Computed values

Compound  Symmetry  System  expt.  Method  Remark  Result
FeAg8  I4/mmm  -  -  PBEsol+SOC  -  net magnetic moment μ 0.33 μ_B/atom
Rb2CaMgSb2  P-4m2  ε_[001] = -0.5%, uniaxial  -  DFT (r2SCAN)  doubtful  hole effective mass (harmonic mean over directions) 0.892 m₀
Ag2SbInTe4  C2  in the Ag2SbGaTe4 lattice  -  DFT-PBEsol  doubtful  effective mass of electrons 0.25 m₀
zinc sulphide  P3m1  -  ZnS (phase not stated): band gap = 3.68 eV (bulk, approximate value)  hybrid DFT (HSE06)  -  calculated band gap 3.40 eV
NbRu2Zn  Fm-3m  -  -  HSEsol  -  volume 14.1 Å^3/atom
HfZrTaTe6  P3m1  -  -  r2SCAN+D3(BJ)  -  E_f -0.79 eV atom⁻¹
Cd2Zn2Se3Te  C2  -1% (001) biaxial strain  -  vdW-DF-cx  -  calculated min. direct gap 0.864 eV
Mg2HgSSe2  Cmc21  -  -  DFT-PBEsol  -  E_f -0.90 eV atom⁻¹
LiScHf2O6  R3  -  -  N12-SX  -  calculated band gap 6.53 eV
MnCoAl4O8  F-43m  -  -  DFT-PBEsol  not the ground state  net magnetic moment μ 0.57 μ_B/atom
RuSbP  Pmn21  -  -  DFT (r2SCAN)  -  E_f -0.43 eV atom⁻¹
MoIr7  P-6m2  -  -  DFT (r2SCAN)  -  E_f -0.11 eV atom⁻¹
copper metavanadate  P-1  -  -  DFT (r2SCAN)  doubtful  hole effective mass (harmonic mean over directions) 4.198 m₀
VHfS4  I-4  AFM, alternating (110) planes  -  MS-B86bl  -  calculated band gap 0.43 eV
Ag5Pd3Al  Imm2  +2.4% (010) biaxial strain  -  OFR2  -  N(E) within ~0.2 eV of EF 0.308 states/eV per atom
Na4LiI5  R-3m  -2% (11-20) biaxial strain  -  DFT-PBEsol  -  effective mass of electrons 0.26 m₀
Ni2Cu4In7Sn  Pm  -  -  DFT-PBEsol  -  N(E) within ~0.4 eV of EF 0.429 states/eV per atom
Ni2SiGe  Fm-3m  under 8 GPa  -  DFT (LDA)  -  N(E) within ~0.2 eV of EF 0.346 states/eV per atom; average electron speed at the Fermi level 6.778 10⁵ m/s
LuGa2Al4P7  Imm2  under 0.5 GPa  -  DFT (r2SCAN)  -  calculated band gap 1.27 eV
MoCoGaC  P-6m2  -  -  PET-OMat-S (machine-learned potential)  -  softest optical mode frequency at q = 0 (negative if unstable) 77.60 cm-1
Cu3NbSe3Te  R3m  -  -  SCAN  -  hole effective mass (harmonic mean over directions) 0.550 m₀
K2NaUF6  Fm-3m  -  -  hybrid DFT (HSE06)  -  net magnetic moment μ 0.30 μ_B/atom
CoSnTe  P21/c  -  -  DFT (LDA)  doubtful: it includes the strain energy of another functional's geometry  E_f -0.28 eV atom⁻¹
IrCu7  P4/mmm  under +3.6% shear between [100] and [001]  -  DFT (r2SCAN)  -  calculated band gap 0.00 eV
Na2LiSbSe4  I-4  -  -  DFT (LDA)  -  volume 25.3 Å^3/atom
Ba2ScFeO6  Fm-3m  -  -  DFT-PBEsol  -  net magnetic moment μ 0.30 μ_B/atom
vanadium(III) sulfide  R-3c  -  -  mBEEF  -  E_f -0.89 eV atom⁻¹
Sc4CSb2  I4/mmm  -  -  PET-OMat-S (machine-learned potential)  -  Voigt–Reuss–Hill shear modulus 36.02 GPa; VRH-averaged elastic modulus E 93.57 GPa; elastic stiffness c11 159.6 GPa; elastic stiffness c12 29.75 GPa; elastic stiffness c13 37.62 GPa; elastic stiffness c33 170.3 GPa
In4ZrTe4  P-1  ε_[001] = +1%, uniaxial  -  DFT-PBEsol  -  volume 30.1 Å^3/atom
InB3N2P2  Pmm2  +3% (010) biaxial strain  -  evGW@r2SCAN  -  calculated min. direct gap 0.769 eV; median optical transition energy E_med 2.664 eV
Li10Zn4O9  P42/nmc  -  -  DFT (r2SCAN)  -  effective mass of electrons 0.53 m₀
CaSnN2  Pmmn  in the CaTiN2 lattice  unstrained CaSnN2 (R-3m): band gap = 2.3 eV (UV-vis diffuse reflectance)  DFT (r2SCAN)  -  calculated band gap 1.34 eV